Computed values

r2SCAN meta-GGA gives omega-phase Ti (+2.25% [11-20]/[0001] shear strain) a DOS near EF (about ±0.2 eV) of 0.811 states/eV per atom, a mean carrier speed at the Fermi energy of 2.162 10⁵ m/s, a directionally averaged bare plasma frequency of 2.720 eV, a ρ0λ averaged over transport directions of 19.47 10⁻¹⁶ Ω m², a strain energy per atom of 1.749 meV per atom and a shear stress τ of 1.450 GPa. In experiments on unstrained Ti (P63/mmc), the plasma energy is 2.52 eV (Drude fit by eye to infrared optical constants).
WC predicts that NaCl-type LaS has a DOS near EF (about ±0.2 eV) of 0.558 states/eV per atom and a mean carrier speed at the Fermi energy of 7.062 10⁵ m/s.
DFT-LDA predicts that hcp Pb [P6_3/mmc] has a DOS near EF (about ±0.2 eV) of 0.528 states/eV per atom.
DFT-LDA gives L10 NiCu (remark: doubtful) a DOS near EF (about ±0.2 eV) of 1.089 states/eV per atom.
r2SCAN meta-GGA gives NbC [P-6m2] (on the lattice of NbN) a DOS near EF (about ±0.2 eV) of 0.690 states/eV per atom, a mean carrier speed at the Fermi energy of 4.242 10⁵ m/s, a directionally averaged bare plasma frequency of 5.821 eV, a free-carrier plasma energy in the ab plane of 5.867 eV, a ħω_p,c of 5.727 eV and a ρ0λ averaged over transport directions of 6.936 10⁻¹⁶ Ω m².
optB88-vdW gives L12 ScAl3 (constrained to the ScGa3 lattice) a DOS near EF (about ±0.2 eV) of 0.333 states/eV per atom.
DFT (PBE) predicts that AlB2-type VB2 [P6/mmm] (at 5 GPa) has a DOS near EF (about ±0.2 eV) of 0.383 states/eV per atom and a mean carrier speed at the Fermi energy of 5.146 10⁵ m/s.
DFT-LDA predicts that B2 MgAg [Pm-3m] (+1.5% (001) biaxial strain) has a DOS near EF (about ±0.2 eV) of 0.264 states/eV per atom, a mean carrier speed at the Fermi energy of 12.94 10⁵ m/s and a strain energy per atom of 1.409 meV per atom.
r2SCAN meta-GGA predicts that trigonal Nb2C [P-3m1] has a DOS near EF (about ±0.2 eV) of 0.332 states/eV per atom, a Hill shear modulus of 103.9 GPa, a Hill Young's modulus EH of 271.5 GPa, a second-order elastic constant C11 of 426.4 GPa, a second-order elastic constant C12 of 153.3 GPa and a second-order elastic constant C13 of 123.8 GPa.
DFT (PBEsol) predicts that trigonal TaSiC2 [P3m1] has a DOS near EF (about ±0.2 eV) of 0.512 states/eV per atom, a mean carrier speed at the Fermi energy of 3.210 10⁵ m/s, a Hill shear modulus of 100.1 GPa, a Hill Young's modulus EH of 258.8 GPa, a second-order elastic constant C11 of 376.9 GPa and a second-order elastic constant C12 of 125.2 GPa.
DFT (PBEsol) gives bcc Ta a DOS near EF (about ±0.2 eV) of 1.305 states/eV per atom, a mean carrier speed at the Fermi energy of 6.122 10⁵ m/s, a directionally averaged bare plasma frequency of 9.085 eV and a ρ0λ averaged over transport directions of 4.133 10⁻¹⁶ Ω m². Experiment gives it a plasma energy of 6.2 eV.
AM05 predicts that rocksalt YS [Fm-3m] has a DOS near EF (about ±0.2 eV) of 0.430 states/eV per atom and a mean carrier speed at the Fermi energy of 9.205 10⁵ m/s.
revTPSS gives hcp La (-2.25% (10-10) biaxial strain) a DOS near EF (about ±0.2 eV) of 1.777 states/eV per atom.
DFT (PBEsol) predicts that omega-Zr [P6/mmm] has a DOS near EF (about ±0.2 eV) of 0.965 states/eV per atom, a mean carrier speed at the Fermi energy of 3.379 10⁵ m/s, a Hill shear modulus of 45.57 GPa, a Hill Young's modulus EH of 119.0 GPa, a second-order elastic constant C11 of 175.3 GPa and a second-order elastic constant C12 of 78.79 GPa. Experiment gives it a shear modulus of 45.1 GPa (ultrasonic interferometry at 6.9-10.9 GPa) and a Young's modulus of 118.3 GPa (ultrasonic velocities).
DFT (PBE) predicts that cubic Hf3SiN4 [Pm-3m] has a DOS near EF (about ±0.2 eV) of 0.275 states/eV per atom.
DFT (PBEsol) gives trigonal TiRu3Ta2 [P-3m1] a DOS near EF (about ±0.2 eV) of 1.118 states/eV per atom, a second-order elastic constant C11 of 343.9 GPa, a second-order elastic constant C12 of 235.4 GPa, a second-order elastic constant C13 of 198.7 GPa, a second-order elastic constant C33 of 385.2 GPa and a second-order elastic constant C44 of 25.68 GPa.
r2SCAN meta-GGA predicts that trigonal AlNbCN [P3m1] has a DOS near EF (about ±0.2 eV) of 0.605 states/eV per atom, a mean carrier speed at the Fermi energy of 2.285 10⁵ m/s, a directionally averaged bare plasma frequency of 3.070 eV, a free-carrier plasma energy in the ab plane of 3.315 eV, a ħω_p,c of 2.512 eV and a ρ0λ averaged over transport directions of 13.21 10⁻¹⁶ Ω m².
r2SCAN meta-GGA predicts that fluorite-type PtGa2 [Fm-3m] (constrained to the AuGa2 lattice) has a DOS near EF (about ±0.2 eV) of 0.413 states/eV per atom and a mean carrier speed at the Fermi energy of 9.967 10⁵ m/s.
DFT (PBEsol) predicts that tetragonal CuAl3 [I4/mmm] (constrained to the TiAl3 lattice) has a DOS near EF (about ±0.2 eV) of 0.388 states/eV per atom and a mean carrier speed at the Fermi energy of 11.36 10⁵ m/s.
DFT-LDA gives cubic LuH2 a DOS near EF (about ±0.2 eV) of 0.196 states/eV per atom and a mean carrier speed at the Fermi energy of 7.062 10⁵ m/s.
DFT (PBEsol) gives B1 ZrN (-0.75% (001) biaxial strain) a DOS near EF (about ±0.2 eV) of 0.320 states/eV per atom, a mean carrier speed at the Fermi energy of 10.47 10⁵ m/s, a directionally averaged bare plasma frequency of 8.979 eV, a free-carrier plasma energy in the ab plane of 9.011 eV, a ħω_p,c of 8.914 eV and a ρ0λ averaged over transport directions of 6.572 10⁻¹⁶ Ω m². When ZrN (Fm-3m) is measured, the plasma energy is 8.07 eV (at room temperature, by spectroscopic ellipsometry, on an epitaxial film) and the plasma energy is 8.08 eV (film, Drude-Lorentz fit to a published dielectric function).
DFT (PBE) gives cubic Ta3TiC4 [Pm-3m] (remark: doubtful) a DOS near EF (about ±0.2 eV) of 0.295 states/eV per atom.
DFT (PBEsol) gives tetragonal ordered PtGe0.5Si0.5 [P4/mmm] (constrained to the Ru2GeSi lattice) a DOS near EF (about ±0.2 eV) of 0.277 states/eV per atom, a mean carrier speed at the Fermi energy of 10.14 10⁵ m/s, a directionally averaged bare plasma frequency of 7.783 eV, a free-carrier plasma energy in the ab plane of 8.027 eV, a ħω_p,c of 7.272 eV and a ρ0λ averaged over transport directions of 8.541 10⁻¹⁶ Ω m².
DFT (PBEsol) gives hexagonal ordered W0.25Mo0.75N [P-6m2] a DOS near EF (about ±0.2 eV) of 0.359 states/eV per atom, a Hill shear modulus of 238.4 GPa, a Hill Young's modulus EH of 592.6 GPa, a second-order elastic constant C11 of 666.8 GPa, a second-order elastic constant C12 of 226.3 GPa and a second-order elastic constant C13 of 219.6 GPa.